Simulation summary

| Formula | Symmetry | Case | Functional | Remark | Average volume per atom [Å3/atom] | experiment |
|---|---|---|---|---|---|---|
| MnAg2AuS4 | I-42m | +0.5% biaxial strain in the (001) plane | HSE06 hybrid DFT | - | 22.2 | - |
| In2Ga2P3Sb | R3m | - | DFT (PBEsol) | - | 24.8 | - |
| WOCl4 | I4 | +1% biaxial strain in the (001) plane | DFT-LDA | - | 21.0 | unstrained WOCl4 (I4): volume 23.94 Å³/atom (diffraction) |
| LiVF6 | C2/m | +2.4% uniaxial strain along [001] | DFT (PBEsol) | doubtful: two programs disagree under PBEsol | 13.9 | - |
| AgCuSb | F-43m | -3% biaxial strain in the (001) plane | PET-OMAD-S (machine-learned potential) | - | 18.6 | - |
| BeCd3S3Se | P3m1 | at 1 GPa | r2SCAN meta-GGA | - | 23.0 | - |
| HfNi3 | Pm-3m | - | DFT-LDA | - | 11.9 | - |
| CaCu2SiS4 | I-42m | +0.8% uniaxial strain along [100] | r2SCAN meta-GGA | - | 19.6 | - |
| Ca2IrPt3 | R-3m | - | DFT (PBEsol) | - | 18.1 | - |
| NbVRh2Pt2Zn2 | C222 | - | SevenNet-0 (machine-learned potential) | - | 14.9 | - |
| MgZn3Te4 | Amm2 | - | PET-OMat-S (machine-learned potential) | - | 30.8 | - |
| Hg4SSe3 | Cm | - | PET-OMat-S+D3(BJ) (machine-learned potential) | - | 28.6 | - |
| VTiSiC3 | P3m1 | at 6 GPa | r2SCAN meta-GGA | - | 11.3 | - |
| Mg6PtAg | I4/mmm | - | BLYP | - | 20.1 | - |
| Ta2WPtSe8 | P3m1 | - | rVV10 | - | 22.5 | - |
| Mg2STe | R3m | - | mBEEF | - | 27.7 | - |
| Na2SiSeO6 | R3 | - | r2SCAN+D3(BJ) | - | 10.4 | - |
| Ba6SnGeO2 | Fm-3m | - | r2SCAN meta-GGA | - | 31.9 | - |
| Cs2H2FI3 | Fmm2 | - | HSE06 hybrid DFT | - | 41.1 | - |
| SiSe2 | Ibam | at 6 GPa | DFT-LDA | - | 21.4 | SiSe2 (Ibam) at ambient pressure: volume 28.28 Å³/atom (diffraction) |
| HgCu | R-3m | - | r2SCAN meta-GGA | - | 16.1 | - |
| InAu2Sb | R-3m | +0.8% uniaxial strain along [1-100] | r2SCAN+SOC | - | 22.7 | - |
| RbAu2AsSe4 | I222 | at 1.5 GPa | DFT-LDA | doubtful: it relaxed to a cell whose proportions differ from the given one's by over 8% | 25.4 | - |
| Sr6Si2N | Fm-3m | - | r2SCAN meta-GGA | - | 30.5 | - |
| HfTe | Pnma | - | DFT (PBEsol) | - | 23.1 | - |
| Ta8CuRuRh2 | I4/mmm | - | SOGGA11 | - | 17.1 | - |
| Ba2Sr2Cu | P4/mmm | - | r2SCAN meta-GGA | - | 50.4 | - |
| PdSn4 | Ccce | - | r2SCAN+D3(BJ)+SOC | - | 23.6 | volume 23.55 Å³/atom (diffraction) |
| Y3CuO6 | P-1 | - | r2SCAN+D3(BJ)-ATM | - | 12.8 | - |
| Sc3CuO6 | P-1 | -1.5% biaxial strain in the (010) plane | MACE-MPA-0 (machine-learned potential) | - | 11.0 | - |
| InGa2AlAs4 | Pmm2 | +0.8% biaxial strain in the (001) plane | r2SCAN meta-GGA | - | 24.3 | - |
| Zr4O | Pm-3m | - | rev-vdW-DF2 | - | 18.5 | - |